First-principles data

At the BLYP level, B2 LaMg [Pm-3m] shows a formation energy per atom of -0.13 eV per atom. When it is measured, the formation enthalpy is -24.3 kJ/mol (298 K).
According to vdW-DF3-opt2, tetragonal PbTl4Te3 [I4/mcm] has a formation energy per atom of -0.32 eV per atom.
At the GGA-PBE level, strontianite (SrCO3) [Pnma] shows an a-axis lattice constant of 6.148 angstrom, a length of lattice vector b of 5.154 angstrom and a c of 8.480 angstrom. Measurements on it find a = 6.027, b = 5.107, c = 8.414 Å (diffraction, on the paper's own axes).
According to DD-RSH-CAM with spin-orbit coupling, orthorhombic Ba3GeS5 [Pnma] (on the r2SCAN+rVV10 structure) has a calculated minimum direct energy gap of 3.98 eV. In experiments on Ba3GeS5 (Pnma), the band gap is 3.0 eV (orthorhombic, single crystal).
At the GGA-PBEsol level, monoclinic K2Si2O5 (potassium disilicate) [Cc] shows a formation energy per atom of -2.58 eV per atom. In the lab, it shows a formation enthalpy of -2508.7 kJ/mol (monoclinic, 298 K).
At the HSEsol level, monoclinic V4Ba3O13 [C2/c] shows a calculated minimum direct energy gap of 4.77 eV.
At the r2SCAN+rVV10 level, chalcopyrite silver indium telluride shows an a-axis lattice constant of 6.481 angstrom and a c of 12.740 angstrom. In experiments on it, a = 6.457, c = 12.652 Å (chalcopyrite, powder X-ray diffraction).
At the r2SCAN meta-GGA level, AlB2-type hafnium diboride shows a formation energy per atom of -1.08 eV per atom. In the lab, HfB2 (P6/mmm) shows a formation enthalpy of -80 kcal/mol (298 K).
According to GGA-PBE, frohbergite (iron ditelluride) has a volume per atom of 21.4 A^3/atom. As measured, it has a volume of 21.44 Å³/atom (diffraction).
At the rVV10 level, monoclinic chromium(II) sulfide shows a volume per atom of 15.7 A^3/atom. Experimentally, CrS (P63/mmc) has a volume of 14.81 Å³/atom (diffraction).
According to revTPSS, hexagonal indium nitride has an a-axis lattice constant of 3.558 angstrom and a c of 5.730 angstrom. As measured, it has a = 3.533, c = 5.693 Å (hexagonal).
At the vdW-DF-cx level, monoclinic NdPO4 (neodymium phosphate) [P21/c] shows a B0 of 125 GPa. As measured, NdPO4 (P21/c) has a bulk modulus of 127 GPa (polycrystal).
According to r2SCAN0, chalcopyrite cadmium silicon phosphide has a B0 of 89 GPa. In experiments on CdSiP2 (I-42d), the bulk modulus is 97 GPa (chalcopyrite).
According to revPBE+D3, cubic BaB6 (barium hexaboride) [Pm-3m] has a formation energy per atom of -0.45 eV per atom. In experiments on it, the formation enthalpy is -79.6 kcal/mol (298 K).
According to r2SCAN+rVV10, AlB2-type titanium diboride [P6/mmm] has a B0 of 264 GPa. Experimentally, it has a bulk modulus of 247.5 GPa.
At the HSEsol level, Sc3CrO6 [R-3] shows a formation energy per atom of -3.50 eV per atom.
According to revPBE, C14 TiCr2 [P63/mmc] has a volume per atom of 13.7 A^3/atom. In experiments on it, the volume is 14.05 Å³/atom (diffraction).
At the revPBE+D3 level, cubic Yb2Ti2O7 (ytterbium titanate) [Fd-3m] shows a local spin moment on Yb of 0.78 μ_B. Experimentally, it has an ordered moment of 0.95 μB (for Yb, at 0.06 K, by neutron diffraction, on a powder).
According to DFT-LDA, orthorhombic BaV2O6·H2O [P212121] has a formation energy per atom of -2.48 eV per atom.
According to rVV10, perovskite europium manganite has a calculated bandgap energy of 0.00 eV.
At the r2SCAN+D4 level, hexagonal AuYGe [P63mc] shows a vL of 4.24 km s⁻¹, a shear sound velocity of 2.32 km s⁻¹ and a Debye temperature θD of 279 K. When it is measured, the Debye temperature is 289 K (calorimetric, T^3 term of the low-temperature specific heat).
At the vdW-DF3-opt2 level, rhombohedral AgTaO3 (silver tantalate) [R3c] shows a volume per atom of 12.2 A^3/atom. In the lab, AgTaO3 (R3c) shows a volume of 12.10 Å³/atom (diffraction).
At the PBE+D3 level, half-Heusler TiNiSn [F-43m] shows an elastic stiffness coefficient c33 of 242 GPa, an elastic stiffness coefficient c44 of 70.5 GPa and an elastic stiffness coefficient c66 of 70.5 GPa.
At the BEEF-vdW level, B2 YIr [Pm-3m] shows a volume per atom of 20.4 A^3/atom. When it is measured, the volume is 19.65 Å³/atom (diffraction).
At the vdW-DF3-opt2 level, xenotime thulium phosphate shows a volume per atom of 11.6 A^3/atom. In experiments on it, the volume is 11.62 Å³/atom (diffraction).
According to DFT-LDA, KFeO2 [Pbca] has a formation energy per atom of -1.68 eV per atom. In experiments on KFeO2 (Pbca), the formation enthalpy is -691 kJ/mol (298 K, thermochemical tables).
At the HSE06+D3 level, rhombohedral YbNaS2 [R-3m] shows a calculated minimum direct energy gap of 2.51 eV.
According to OFR2, UN [Fm-3m] has an a-axis lattice constant of 4.834 angstrom. When it is measured, a = 4.89 Å.
According to GLLB-SC, tetragonal AuCsCl3 perovskite (on the r2SCAN+rVV10 structure) has a calculated minimum direct energy gap of 0.97 eV.
At the GGA-PBEsol level, Fe7C3 [Pnma] shows a local spin moment on Fe of 1.73 μ_B.
According to r2SCAN meta-GGA, orthorhombic CaSiN2 (calcium silicon nitride) [Pbca] has a volume per atom of 12.0 A^3/atom. In experiments on CaSiN2 (Pbca), the volume is 12.11 Å³/atom (150 K, diffraction).
According to r2SCAN0, BaCuTeF [P4/nmm] has an a-axis lattice constant of 4.423 angstrom and a c of 9.420 angstrom. Measurements on it find a = 4.43, c = 9.371 Å (cell quoted from ICSD entry 245624).